Simulation summary

InBP2 (space group P-4m2)
functional: r2SCAN
lattice constant a: 3.593 Å
lattice constant c: 11.05 Å
density: 4.366 g/cm³
mean distance to the nearest neighbour: 2.223 Å
shortest distance from In to its first shell of neighbours: 2.458 Å
longest distance from In to its first shell of neighbours: 2.489 Å

ZnCdO2 (space group Cm), (001) in-plane biaxial strain of -3%
functional: MACE-MPA-0 (machine-learned potential)
energy relative to the unstrained cell: 9.847 meV/atom
mean in-plane stress, positive in tension: -3.683 GPa

Sn2Ge3Si3 (space group Cm), -0.5% [100] uniaxial strain
functional: PBE
longest distance from Ge to its first shell of neighbours: 2.659 Å
mean transverse strain: 0.094 %

Cs2RbAsBr6 (space group Fm-3m), +1.5% biaxial strain in the (001) plane
functional: PET-OMat-S (machine-learned potential)
volume: 43.2 Å³/atom

In2B3N3Sb2 (space group Cm), at 5 GPa
functional: r2SCAN
volume: 15.6 Å³/atom

bcc Ta, pressurized to 2 GPa
functional: PBE
density of states within about 0.2 eV of the Fermi level: 1.337 states/eV per atom
mean Fermi velocity: 5.944 10⁵ m/s
shear modulus (Hill average): 70.57 GPa
Young's modulus (Hill average): 189.9 GPa
elastic constant C11: 282.4 GPa
elastic constant C12: 165.8 GPa
experimental value: Ta (Im-3m) at ambient pressure: shear modulus = 70 GPa, Young's modulus = 185 GPa (annealed); Ta (bcc, Im-3m) at ambient pressure: C12 = 161 GPa (single crystal, 298 K); Ta (cubic, Im-3m) at ambient pressure: C11 = 260.23 GPa (single crystal, 298 K)

NbPF (space group P-6m2)
functional: PBE+D3(BJ)
density of states within about 0.2 eV of the Fermi level: 0.427 states/eV per atom

Pt5Co2Mn3 (space group P2/m)
functional: SevenNet-l3i5 (machine-learned potential)
volume: 14.1 Å³/atom

Pd (space group Fm-3m)
functional: PBE
volume: 15.3 Å³/atom
experimental value: volume = 14.71 Å³/atom (diffraction)

ZnTlMg2 (space group F-43m)
functional: PBE
lowest optical phonon at the zone centre (negative if imaginary): 70.75 cm⁻¹

Sn3SSe2 (space group Cmmm)
functional: SevenNet-l3i5 (machine-learned potential)
volume: 26.8 Å³/atom

Ga5BAs6 (space group P3m1), +3% biaxial strain in the (10-10) plane
functional: SevenNet-l3i5 (machine-learned potential)
energy relative to the unstrained cell: 13.71 meV/atom
mean in-plane stress, positive in tension: 3.255 GPa

Al4P2AsSb (space group Pmm2)
functional: PET-OMat-S (machine-learned potential)
shear modulus (Hill average): 38.68 GPa
Young's modulus (Hill average): 97.50 GPa
Poisson's ratio (Hill average): 0.261
Vickers hardness (empirical estimate): 5.840 GPa
longitudinal speed of sound in a polycrystal: 6.086 km/s
transverse speed of sound in a polycrystal: 3.464 km/s

BiAsSeTe2, sheet, constrained to the BiSbSeTe2 lattice
functional: PBEsol
electron affinity: 4.92 eV

TlHgGd (space group P63/mmc)
functional: PBE
density: 11.74 g/cm³
mean distance to the nearest neighbour: 3.091 Å
lattice constant a: 5.062 Å
lattice constant c: 7.171 Å
mean distance from the Tl site to its 3 nearest neighbours: 2.922 Å

Ga2Mg4O7 (space group P63/mmc)
functional: PBEsol
mean electron effective mass: 0.29 m_e